First-principles data

When triclinic Ga₄Al₂P₃As₃ in P1 (-3% uniaxial strain along [010], other dimensions held) is calculated with PBEsol, the reciprocal of the direction-averaged inverse hole effective mass is 0.205 m_0, the strain energy per atom is 9.185 meV atom⁻¹ and the uniaxial stress (tension positive) is -4.651 GPa.
When B2 CoAl in Pm-3m is calculated with PBE, the atomic volume is 11.6 Å^3/atom.
When rhombohedral PtFe₂ in R32 (on the lattice of Ru2Pt) is calculated with optB86b-vdW, the net magnetic moment μ is 1.93 μB per atom.
We ran PBEsol on cubic AuHf in Pm3̄m and found that its atomic volume is 19.0 Å^3/atom.
When NaCl-type ZrP (at 2.5 GPa) is calculated with optB88-vdW, the DOS within ~0.2 eV of EF is 0.460 states/eV per atom and the average Fermi velocity is 7.915 10⁵ m/s.
When monoclinic NiKRb₂O₃ in P2₁/c is calculated with PBE+U, the formation enthalpy is -1.33 eV/atom.
We ran PBEsol on orthorhombic ordered Rb₀.₅Li₀.₅TaO₃ in Pmm2 (-1% uniaxial strain along [100]) and found that its strain energy per atom is 1.476 meV atom⁻¹ and its uniaxial stress (tension positive) is -3.510 GPa.
When orthorhombic ordered AlTa₀.₅Nb₀.₅O₄ in Pnc2 is calculated with MACE-MPA-0 (machine-learned potential), the polycrystalline shear modulus in the Voigt-Reuss-Hill approximation is 107.4 GPa, the VRH-averaged elastic modulus E is 276.6 GPa, the Poisson's ratio (Voigt–Reuss–Hill average) is 0.287, the vL (polycrystal) is 7.703 km s⁻¹, the polycrystalline transverse sound velocity is 4.208 km s⁻¹ and the θD from the mean sound velocity is 640.1 K.
We ran PBE+U on monoclinic Fe₃Ca₂O₅ in C2/m and found that its net magnetic moment μ is 0.00 μB per atom.
We ran LDA on tetragonal GeSi₁₁ in P4̄m2 (+3.6% biaxial strain in the (001) plane, other dimensions held) and found that its strain energy per atom is 33.02 meV atom⁻¹ and its mean in-plane stress σ∥ (positive = tensile) is 6.902 GPa.
When Mg2SiO4 in I-42d is calculated with PET-OMat-S (machine-learned potential), the atomic volume is 11.6 Å^3/atom. In the lab, Mg2SiO4 (Pnma) shows a volume of 10.34 Å³/atom (296 K, diffraction).
We ran r2SCAN+SOC on orthorhombic ordered PtGe₀.₅Si₀.₅ in Pmc2₁ (remark: doubtful: it includes the strain energy of another functional's geometry) and found that its formation enthalpy is -0.53 eV/atom.
We ran MACE-MPA-0 (machine-learned potential) on Cd4Be2S3Se3 in P3m1 (remark: without LO-TO splitting) and found that its ω_max(Γ) is 546 cm-1.
When monoclinic WO3 in P21/c (-1% uniaxial strain along [100]) is calculated with PBE (remark: doubtful: the cells may differ in a second way, such as a distortion that only some of them made, so their differences needn't come from the stated change), the reciprocal of the direction-averaged inverse hole effective mass is 1.872 m_0 and the strain energy per atom is 0.177 meV atom⁻¹.
When BiMnS3 in C2/m (+2.25% biaxial strain in the (010) plane, other dimensions held) is calculated with rev-vdW-DF2 (remark: doubtful), the reciprocal of the direction-averaged inverse hole effective mass is 0.888 m_0.
When AgRu3 in Pm-3m is calculated with PBE+D3(BJ), the DOS within ~0.2 eV of EF is 1.385 states/eV per atom, the average Fermi velocity is 3.582 10⁵ m/s, the spin polarization near the Fermi level is 17.98 %, the polycrystalline shear modulus in the Voigt-Reuss-Hill approximation is 119.4 GPa, the VRH-averaged elastic modulus E is 308.8 GPa and the elastic tensor component C11 is 370.8 GPa.
We ran rev-vdW-DF2 on SnGe3I8 in P-6m2 and found that its average electron effective mass is 0.76 m_0.
When orthorhombic B₂Al₂N₃P in Pmm2 is calculated with rev-vdW-DF2, the atomic volume is 9.6 Å^3/atom.
We ran PBE on Y3MnNi5 in R-3 and found that its atomic volume is 16.8 Å^3/atom.
When berlinite AlPO4 in P3121 (+1% biaxial strain in the (0001) plane) is calculated with PET-MAD-S 1.6+D3(BJ) (machine-learned potential), the strain energy per atom is 0.554 meV atom⁻¹ and the mean in-plane stress σ∥ (positive = tensile) is 0.694 GPa.
When Cu3TeS3Cl in R3m (+3% biaxial strain in the (0001) plane) is calculated with r2SCAN, the average electron effective mass is 0.35 m_0.
When monoclinic PbGeCSi in Pm (+1.5% biaxial strain in the (001) plane) is calculated with WC (remark: doubtful), the DOS within ~0.2 eV of EF is 0.226 states/eV per atom.
When thortveitite (Sc2Si2O7) in C2/m (+2% biaxial strain in the (001) plane) is calculated with PET-OMat-S+D3(BJ) (machine-learned potential), the atomic volume is 11.8 Å^3/atom. As measured, unstrained Sc2Si2O7 (C2/m) has a volume of 11.47 Å³/atom (diffraction).
When trigonal BiCs₃SbBr₉ in P3m1 (+1.2% uniaxial strain along [1-100]) is calculated with PBE, the lattice constant a is 8.253 angstrom, the unit-cell parameter c is 9.988 angstrom, the ρ is 4.114 g/cm^3, the mean nearest-neighbour (NN) spacing is 3.060 angstrom, the distance from bismuth to the closest atom in its first coordination shell is 2.780 angstrom and the longest Bi bond length in the first coordination shell is 3.002 angstrom.
When orthorhombic Al₂GaAs₃ in Imm2 (-2.4% uniaxial strain along [100]) is calculated with mBJ, the theoretical energy band gap is 1.97 eV.
When ZnGeN2 in R-3m (+0.5% biaxial strain in the (10-10) plane) is calculated with PET-OMAD-S (machine-learned potential) (remark: without LO-TO splitting), the ω_max(Γ) is 611 cm-1. Experiment gives unstrained ZnGeN2 (Pna21) a highest zone-centre phonon of 785.9 cm⁻¹ (single crystal, polarized micro-Raman).
We ran PET-OMAD-S (machine-learned potential) on trigonal CdSiN₂ in P3m1 (on the lattice of ZnSiN2) and found that its bulk modulus K is 280 GPa.
When cubic ZnTe is calculated with optB88-vdW, the atomic volume is 30.0 Å^3/atom. Measurements on ZnTe (F-43m) find a volume of 28.22 Å³/atom (diffraction).
We ran PBEsol on orthorhombic VWO₄ in Cmmm (-3% uniaxial strain along [100]) and found that its DOS within ~0.4 eV of EF is 0.565 states/eV per atom, its maximum local spin moment is 1.288 μB, its strain energy per atom is 16.07 meV atom⁻¹ and its uniaxial stress (tension positive) is -15.79 GPa.
When tetragonal LaC₂ (at 2 GPa) is calculated with PBE, the DOS within ~0.2 eV of EF is 0.341 states/eV per atom, the average Fermi velocity is 7.228 10⁵ m/s, the direction-averaged Drude plasma frequency is 5.689 eV, the unscreened plasma energy in the basal plane is 5.259 eV, the Drude plasma energy ħω_p along the c axis is 6.464 eV and the ρ × λ (directional average) is 12.34 10⁻¹⁶ Ω m².
We ran PBE on orthorhombic In₂ZnNi₁₂Tb in Pmm2 and found that its formation enthalpy is -0.12 eV/atom.
We ran MACE-MPA-0 (machine-learned potential) on rhombohedral AlInO₃ in R3m and found that its bulk modulus K is 178 GPa.